Computed values

Sr2PdO3 (space group Immm)
functional: MACE-MPA-0 (machine-learned potential)
atomic volume: 16 A^3/atom
experimental value: volume = 15.10 Å³/atom (diffraction)

Al2PSb (space group P3m1)
functional: PBEsol
remark: doubtful: the gap is so narrow that the bands may be inverted
electron effective mass: 0.16 mₑ

TiTaGe2 (space group P4/mmm)
functional: MACE-MPA-0 (machine-learned potential)
elastic stiffness c44: 33.13 GPa
Poisson's ratio νH in the Hill approximation: 0.317
longitudinal sound speed in the polycrystalline material: 5.140 km s⁻¹
polycrystalline transverse sound velocity: 2.661 km s⁻¹
Debye temperature (elastic): 342.7 K

zinc-blende CdS (space group F-43m)
functional: PBEsol
theoretical Eg: 1.0 eV
experimental value: band gap = 2.5 eV

TiSiC2 (space group R3m), -1% biaxial strain in the (0001) plane
functional: PET-MAD-S 1.6+D3(BJ) (machine-learned potential)
strain-induced change in total energy: 3.238 meV atom⁻¹
⟨σ∥⟩ (tension positive): -4.518 GPa

K (space group Im-3m)
functional: WC
near-Fermi-level density of states (DOS, window half-width ≈ 0.2 eV): 0.740 states/eV per atom
average electron speed at the Fermi level: 8.278 10⁵ m/s

α-B6O
functional: PBEsol
atomic volume: 7 A^3/atom
experimental value: volume = 7.37 Å³/atom (diffraction)

ZnTe (space group F-43m)
functional: GLLB-SC
electron effective mass: 0.11 mₑ
experimental value: electron mass = 0.122 m_e (cubic)

cubic spinel In2ZnO4
functional: PBEsol
theoretical direct band gap: 1.251 eV

CdMg2 (space group Fm-3m), on the lattice of Mg2Sn
functional: PBEsol
electron-phonon coupling constant λ: 0.353
electron mean free path (EMFP) at 300 K: 15.65 nm

NbWC (space group R3m)
functional: PBEsol
elastic stiffness c13: 191.4 GPa
elastic stiffness c33: 488.4 GPa
elastic stiffness c44: 32.66 GPa
Drude plasma energy ħω_p averaged over directions: 5.864 eV
unscreened plasma energy in the basal plane: 5.989 eV
intraband plasma frequency ωp (E ∥ c): 5.607 eV

TiCu (space group P4/mmm), on the lattice of TiGa
functional: MACE-MPA-0 (machine-learned potential)
bulk elastic modulus: 78 GPa

GaNaTe2 (space group I-42d)
functional: PBEsol
remark: without LO-TO splitting
highest Γ-point phonon frequency: 213 cm-1

ZnMgO2 (space group P4/mmm), +1.5% shear strain between [001] and [100]
functional: PBE
remark: doubtful
harmonic average of the effective mass of holes over crystal directions: 0.724 mₑ

Nb (space group Im-3m)
functional: TPSS
theoretical Eg: 0.0 eV
experimental value: band gap = 0 eV (a metal, no gap)

hcp Cd
functional: PBE
atomic volume: 23 A^3/atom
experimental value: volume = 21.59 Å³/atom (diffraction)

WTiC (space group P3m1)
functional: PBEsol
remark: doubtful
phonon contribution to the basal-plane electrical resistivity at 300 K: 75.55 μΩ cm
c-axis resistivity due to electron-phonon scattering at 300 K: 53.92 μΩ cm
electron-phonon coupling constant λ: 0.189
electron mean free path (EMFP) at 300 K: 6.654 nm

GaInSc2N4 (space group R-3m)
functional: PBEsol
atomic volume: 11 A^3/atom

BN (space group F-43m), at 8 GPa
functional: WC
atomic volume: 6 A^3/atom
experimental value: BN (F-43m) at ambient pressure: volume = 5.91 Å³/atom (diffraction)

alpha-MgH2
functional: PBEsol
atomic volume: 10 A^3/atom
experimental value: volume = 10.27 Å³/atom (diffraction)

K4BrCl3 (space group Pm-3m)
functional: PBE
electron effective mass: 0.45 mₑ

Ru2NbTi (space group P4/mmm)
functional: PBEsol
ρ × λ (directional average): 9.798 10⁻¹⁶ Ω m²
bulk resistivity × MFP, basal plane: 9.016 10⁻¹⁶ Ω m²
ρλ product along [001]: 11.85 10⁻¹⁶ Ω m²
Poisson's ratio νH in the Hill approximation: 0.335
longitudinal sound speed in the polycrystalline material: 6.160 km s⁻¹
polycrystalline transverse sound velocity: 3.067 km s⁻¹

zinc-blende ZnS (space group F-43m), at 3 GPa
functional: CHGNet 0.3.0 (machine-learned potential)
atomic volume: 20 A^3/atom
experimental value: ZnS (F-43m) at ambient pressure: volume = 19.09 Å³/atom (diffraction)

AlGaN2 (space group R-3m)
functional: PET-MAD-S 1.6 (machine-learned potential)
bulk elastic modulus: 255 GPa

Nb2TaTi (space group P4mm)
functional: r2SCAN
formation energy per atom: 0.0 eV/atom

Nb2YLaO8 (space group C2)
functional: PBE
atomic volume: 13 A^3/atom

AlYN2 (space group P3m1), +1.5% biaxial strain in the (0001) plane
functional: PBEsol
bulk elastic modulus: 132 GPa

Mg2SrN2 (space group P-3m1), on the lattice of CaMg2N2
functional: r2SCAN
electron effective mass: 0.50 mₑ

PtGe (space group P63mc)
functional: PBEsol
Drude plasma energy ħω_p averaged over directions: 3.174 eV
unscreened plasma energy in the basal plane: 3.226 eV
intraband plasma frequency ωp (E ∥ c): 3.066 eV
ρ × λ (directional average): 22.50 10⁻¹⁶ Ω m²
bulk resistivity × MFP, basal plane: 22.48 10⁻¹⁶ Ω m²
ρλ product along [001]: 22.52 10⁻¹⁶ Ω m²

AlInN2 (space group I-42d)
functional: PBEsol
ρ_calc: 5.547 g cm⁻³
mean distance to the closest neighbouring atom: 1.965 angstrom
cell length a: 4.700 angstrom
cell parameter along the c axis: 9.206 angstrom
mean bond length between the In site and its 4 nearest neighbours: 2.159 angstrom

fluorite-type SrCl2, +1% biaxial strain in the (001) plane
functional: LAK
atomic volume: 29 A^3/atom
experimental value: unstrained SrCl2 (Fm-3m): volume = 28.23 Å³/atom (diffraction)

fluorite CdF2
functional: GW (G0W0@PBE)
theoretical Eg: 5.4 eV
experimental value: band gap = 8.0 eV (approximate)